Calculations on monoclinic NiPtBi3 in #11 (+0.75% uniaxial strain along [001]) with DFT (PBEsol) yield a volume of 22.9 Å³ per atom.

Calculations on VFe5S8 in Pm (at 10 GPa) with PET-OMat-S (machine-learned potential) yield a volume of 13.9 Å³ per atom.

With r2SCAN meta-GGA, we obtain for orthorhombic NbNiSi in #44 a volume of 13.4 Å³ per atom.

With PET-OMat-S (machine-learned potential), we obtain for orthorhombic YSc3Sb3Te in #74 a volume of 26.8 Å³ per atom.

With HSE06 hybrid DFT, we obtain for Ni5SnP in P4/mmm a volume of 12.1 Å³ per atom.

With MACE-MPA-0 (machine-learned potential), we obtain for tetragonal Ti3V2C3N2 in #139 a volume of 9.5 Å³ per atom.

Calculations on CdI2-type NiO2 (-1.6% uniaxial strain along [1-100]) with HSE06+D3 yield a volume of 10.0 Å³ per atom.

With DFT (PBEsol), we obtain for tetragonal VMnFeGa in #131 a volume of 11.5 Å³ per atom.

With r2SCAN meta-GGA, we obtain for cubic Rb3RhH6 in #225 a volume of 16.4 Å³ per atom.

With HSE06 hybrid DFT, we obtain for orthorhombic Ag3PSe4 in #31 (+1.5% biaxial strain in the (001) plane) (remark: doubtful: this method may have relaxed the cell to another structure than the given one) a volume of 25.7 Å³ per atom.

Calculations on face-centered cubic Al with rSCAN yield a volume of 16.0 Å³ per atom. In experiments on it, the volume is 16.41 Å³/atom (diffraction).

With PET-MAD-S 1.6 (machine-learned potential), we obtain for monoclinic Pb5HgS6 in #12 (+0.8% biaxial strain in the (001) plane) a volume of 26.1 Å³ per atom.